DFT results

| formula | symmetry | system | method | remark | result | observed |
|---|---|---|---|---|---|---|
| trigonal intermetallic RuNi₂Al₆ | P3̄m1, #164 | - | PET-OMat-S (machine-learned potential) | - | softest optical mode frequency at q = 0 (negative if unstable) 78.13 1/cm | - |
| Au2In | P63/mmc | - | WC | - | theoretical energy gap 0.0 eV | - |
| triclinic BiSbAs₂O₁₀ | P1̄, #2 | under biaxial strain of +2% in the (100) plane, other dimensions fixed | HSE06@PBE | - | theoretical energy gap 2.1 eV | - |
| cubic BaZn₃Mn₄O₁₂ (barium zinc manganese oxide) | Im3̄, #204 | - | PBE+U | - | max. atomic spin moment m_s 3.370 μ_B | - |
| hexagonal intermetallic Co₅Pd₃ | P6̄m2, #187 | uniaxial ε_[0001] = +1%, ε_⊥ = 0 | MACE-MPA-0 (machine-learned potential) | - | energy relative to the unstrained structure 1.164 meV atom⁻¹; uniaxial normal stress (compression negative) 2.865 GPa | - |
| ScInN2 | R-3m | +2% biaxial strain in the (10-10) plane | DFT-PBE | - | theoretical E_g (direct) 1.953 eV | - |
| hexagonal BaCl₂ (barium chloride) | P6̄2m, #189 | - | PBE+D3(BJ) | without LO-TO splitting | highest-frequency Γ mode without LO–TO splitting 220 1/cm | - |
| LiZnPS4 | I-4 | - | DFT-PBEsol | - | theoretical energy gap 2.6 eV | optical gap = 3.38 eV (at an unstated temperature) |
| orthorhombic intermetallic CoPt₂Cu | Pmmm, #47 | - | EAM (force field) | - | atomic volume 13 Å³/atom | - |
| tetragonal Pb₂TiVO₆ (lead titanium vanadium oxide) | P4/mmm, #123 | - | WC | - | atomic volume 12 Å³/atom | - |
| BeSO4 | I-4 | at 2 GPa | DFT-PBE | without LO-TO splitting | highest-frequency Γ mode without LO–TO splitting 1076 1/cm | - |
| rhombohedral PbSnGe₂ (lead tin germanide) | R3m, #160 | - | DFT-PBE | - | atomic volume 32 Å³/atom | - |